DFT results

Compound  Symmetry  System  expt.  Functional  Remark  Result
ordered AlAs0.75Sb0.25  Pmm2, no. 25  +1% (001) biaxial strain, out-of-plane dimension fixed  -  MS1  -  strain energy E_s 2.319 meV/atom; direction-averaged in-plane stress σ_ip (positive for tension) 1.505 GPa
CsK4H5  C2/m  -0.5% biaxial strain in the (001) plane  -  DFT-PBEsol  without LO-TO splitting  ω_max(Γ) 754 cm^-1
HfZr2  P6/mmm, no. 191  (0001) in-plane biaxial strain of -1%  -  r2SCAN+SOC  -  electronic density of states near the Fermi level (within about 0.2 eV) 0.685 states/eV per atom; mean Fermi speed 3.922 10⁵ m/s; strain energy E_s 3.477 meV/atom; direction-averaged in-plane stress σ_ip (positive for tension) -2.489 GPa
BaLa2Zn2  Cmmm, no. 65  -  -  DFT-HSE06  -  calculated band-gap energy 0.00 eV
ZrTiSe2Te2  P3m1  -  -  r2SCAN+D3(BJ)  -  ΔE_f -1.18 eV atom⁻¹
L12 ScRh3  -  -  volume = 14.83 Å³/atom (diffraction)  sX-LDA  -  volume 14.3 Å3/atom
NaMoTl2F6  Fm-3m, no. 225  (111) in-plane biaxial strain of +2%  unstrained NaMoTl2F6 (Fm-3m): volume = 16.17 Å³/atom (diffraction)  PET-OMat-S (machine-learned potential)  -  volume 17.5 Å3/atom
SrRh2B2  Fddd, no. 70  -  -  DFT-HSE06  -  electronic density of states near the Fermi level (within about 0.2 eV) 0.124 states/eV per atom
MoWN  Pmmn, no. 59  -  -  DFT-r2SCAN  -  ΔE_f -0.27 eV atom⁻¹
Ba2SrNa  P4mm, no. 99  -  -  DFT-PBEsol  without LO-TO splitting  ω_max(Γ) 122 cm^-1
ordered W0.5Mo0.5O2  Imm2, no. 44  -  -  DFT-HSE06  -  calculated band-gap energy 0.00 eV
cubic Pt3Al  -  under uniaxial strain of -2.25% in the [111] direction  -  DFT (LDA)  -  lowest ω_opt(Γ) (< 0 if imaginary) 98.00 cm^-1
NiGeSb  R-3m, no. 166  -  -  DFT-HSE06  doubtful: it includes the strain energy of another functional's geometry  ΔE_f -0.14 eV atom⁻¹
Mn2CoGa  P4mm, no. 99  -  Mn2CoGa (F-43m): saturation moment per atom = 0.5125 μB (polycrystal, 5 K, SQUID VSM magnetisation)  mTASK  -  net magnetization 2.28 Bohr magnetons per atom
ordered CdBr0.75Cl1.25  Pm, no. 6  -  -  PET-OMAD-S+D3(BJ) (machine-learned potential)  -  polycrystalline shear modulus in the Voigt-Reuss-Hill approximation 11.57 GPa; Hill Young's modulus E_H 30.01 GPa; largest normal-mode wavenumber at the simulation cell's Brillouin-zone center 229.3 cm^-1; CdBr2–CdCl2 mixing energy (R-3m endmembers as reference) 2.593 meV/atom; polycrystalline Poisson's ratio ν (Hill average) 0.297
AlBN2  P3m1, no. 156  P = 6 GPa  -  AM05  -  volume 8.0 Å3/atom